Calculated properties

[r²SCAN+SOC] W3Si2 (P4/mbm), -1% biaxial strain in the (001) plane: volume = 14.2 Å³/atom
[rVV10] triclinic C10H14O4Pt (P-1), at p = 2 GPa: calculated minimum direct energy gap = 2.236 eV
[DFT (PBEsol)] tetragonal CuNb3 (P4/nmm): softest optical mode frequency at q = 0 (negative if unstable) = 55.18 cm-1
[hybrid DFT (HSE06)] orthorhombic Ca4SiGeO8 (Cmmm): calculated electronic band gap = 5.89 eV
[HISS] monoclinic Sn2Ni3Co3 (Pm): DOS near EF (about ±0.2 eV) = 0.263 states/eV per atom, spin polarization near EF = -2.98 %, maximum spin magnetic moment on a single atom = 1.890 Bohr magnetons
[hybrid DFT (HSE06)] A-type Y2O3, uniaxial [11-20] strain of -1%: electron effective mass m* = 0.76 mₑ
[PBEsol+DMFT] Fe4Co8In3Ga (Pm-3m): maximum PM-phase persistent d-shell moment = 2.676 Bohr magnetons, largest equal-time local magnetic moment of any d shell = 2.845 Bohr magnetons
[DFT (PBEsol)] monoclinic Sn6CSe2 (C2/m): volumetric mass density = 6.882 g/cm^3, mean nearest-neighbour distance = 2.595 Å, a = 11.38 Å, cell parameter along the b axis = 3.579 Å, cell parameter along the c axis = 10.52 Å, lattice angle β of the conventional cell = 96.76 deg
[DFT (PBEsol)] BaAg2Ga3 (P6/mmm): softest optical mode frequency at q = 0 (negative if unstable) = 59.16 cm-1
[PET-MAD-S 1.6 (machine-learned potential)] rhombohedral ZrBaP2 (R-3m): ΔHf = -1.40 eV atom⁻¹
[DFT (PBEsol)] BaSrIn4O8 (Pm), at 8 GPa: volume = 14.2 Å³/atom
[SevenNet-l3i5 (machine-learned potential)] tetragonal FeCuCaGe2 (I-4m2), (001) plane strained biaxially by +2.4% (remark: not the ground state): volume = 17.8 Å³/atom
[DFT (r2SCAN)] MnNi5Ga4 (P4/mmm), at 5 GPa: volume = 11.7 Å³/atom
[DFT (PBEsol)] orthorhombic Mg2PbSe2Te (Immm), uniaxial [001] strain of +1.5%: volume = 25.5 Å³/atom
[DFT (PBEsol)] EuPtGe3 (I4mm), +1.5% shear strain between [100] and [001]: mean nearest-neighbour distance = 2.604 Å, shortest center-to-vertex distance in the Eu coordination polyhedron = 3.232 Å, largest Eu–ligand distance in the first coordination shell = 3.500 Å
[DFT (PBEsol)] LuTaSe4 (P2/c), at 2 GPa: calculated minimum direct energy gap = 0.492 eV
[DFT (r2SCAN)] rhombohedral Lu2SiSe (R-3m): calculated electronic band gap = 0.00 eV
[DFT (r2SCAN)] tetragonal TaFeSr2O6 (P4/mmm), (001) plane strained biaxially by +1%: volume = 12.9 Å³/atom; vs measured: unstrained TaFeSr2O6 (P21/c): volume = 12.57 Å³/atom (diffraction)
[PET-OMat-S (machine-learned potential)] Mg2GeSe4 (Fd-3m): ΔHf = -0.73 eV atom⁻¹
[hybrid DFT (HSE06)] hexagonal InCoLa3S7 (P63), ferromagnetic: maximum spin magnetic moment on a single atom = 1.182 Bohr magnetons
[hybrid DFT (HSE06)] rhombohedral V2Zn3O8 (R-3m), (0001) plane strained biaxially by -2%: (0001) out-of-plane strain = 1.581 %
[PBEsol+DMFT] ErPdO2 (R-3m): maximum PM-phase persistent d-shell moment = 0.141 Bohr magnetons, largest equal-time local magnetic moment of any d shell = 0.884 Bohr magnetons, quasiparticle mass enhancement = 1.444
[PET-OMAD-S (machine-learned potential)] In2Ga2PSb3 (P3m1): volume = 29.3 Å³/atom
[rVV10] orthorhombic Sn4Ti (Cmmm): ΔHf = -0.12 eV atom⁻¹